With DFT (r2SCAN), we obtain for Na2PdC2 in P-3m1, #164 (P = 10 GPa) a calculated smallest direct gap of 1.063 eV. When Na2PdC2 (P-3m1) at ambient pressure is measured, the smallest direct gap is 2.09 eV (powder, diffuse reflectance).
With PW91, we obtain for ordered PbS0.4Se0.6 in R-3m, #166 a calculated smallest direct gap of 0.443 eV.
Calculations on In2GaAlP2As2 in Pm, #6 with hybrid DFT (HSE06) yield a calculated smallest direct gap of 1.070 eV.
Calculations on 1T-SnSe2 in P-3m1, #164 ([1-100], [11-20] shear strain component = +4.5%) with GW (G₀W₀@PBE) yield a calculated smallest direct gap of 1.321 eV. In the lab, unstrained SnSe2 (CdI2 type, P-3m1) shows a smallest direct gap of 1.97 eV (single crystal, 77 K, allowed direct transitions, optical absorption edge).
Calculations on HfS3 in P21/m (+1.5% biaxial strain in the (001) plane) with PBE0 yield a calculated smallest direct gap of 2.963 eV. Measurements on HfS3 (monoclinic ZrSe3-type, P21/m) find a smallest direct gap of 2.3 eV (nanostructure, UV-vis-NIR absorption).
With PBEsol+D3(BJ), we obtain for Sb2S3 in C2/m, #12 (-4.5% axial strain along [100] at fixed cross-section) a calculated smallest direct gap of 0.748 eV. In experiments on unstrained Sb2S3 (Pnma), the smallest direct gap is 1.72 eV (single crystal, optical absorption).
Calculations on TaVO5 in I4mm, #107 with WC (remark: doubtful: the gap is so narrow that the bands may be crossed or inverted) yield a calculated smallest direct gap of 0.111 eV.
Calculations on a sheet of Sb2SeTe2 with DFT (PBE) yield a calculated smallest direct gap of 0.878 eV.